DFT results

Ta2MnRu in Fm-3m
functional: rMS-RPBEl
density of states within about 0.2 eV of the Fermi level: 0.696 states/eV per atom
mean Fermi velocity: 3.508 10⁵ m/s

CaFe2Si2 in I4/mmm, +2% uniaxial strain along [100], other dimensions held
functional: DFT-LDA
density of states within about 0.2 eV of the Fermi level: 0.934 states/eV per atom
spin polarisation near the Fermi level: -53.67 %
largest spin moment on one atom: 1.371 μB

monoclinic InNi4Sb in C2/m
functional: r²SCAN+rVV10
density of states within about 0.2 eV of the Fermi level: 0.596 states/eV per atom

face-centered tetragonal In, biaxially strained by -1.5% in the (100) plane
functional: rev-vdW-DF2
density of states within about 0.2 eV of the Fermi level: 0.425 states/eV per atom
mean Fermi velocity: 15.30 10⁵ m/s
Drude plasma energy (mean over directions): 10.15 eV
resistivity times mean free path, ρλ (mean over directions): 7.602 10⁻¹⁶ Ω m²
mean in-plane stress, positive in tension: -0.940 GPa
measured: unstrained In (I4/mmm): plasma energy 10.9 eV (unrestricted Drude plus two-Lorentz fit)

orthorhombic NbTaHfC2 in Imm2, biaxially strained by -2% in the (001) plane
functional: hybrid DFT (HSE06)
density of states within about 0.2 eV of the Fermi level: 0.219 states/eV per atom
energy relative to the unstrained cell: 20.03 meV/atom
mean in-plane stress, positive in tension: -11.94 GPa

tetragonal Cu2Pt4Sc2B in I4/mmm
functional: DFT (r2SCAN)
density of states within about 0.2 eV of the Fermi level: 0.499 states/eV per atom

B19 PtV, +1.6% strain along [010], no Poisson relaxation
functional: hybrid DFT (HSE06)
density of states within about 0.2 eV of the Fermi level: 0.773 states/eV per atom
mean Fermi velocity: 4.020 10⁵ m/s
energy relative to the unstrained cell: 5.972 meV/atom
uniaxial stress, positive in tension: 8.423 GPa

cubic InMgSrLa in F-43m
functional: r²SCAN+rVV10
density of states within about 0.2 eV of the Fermi level: 0.625 states/eV per atom
mean Fermi velocity: 3.568 10⁵ m/s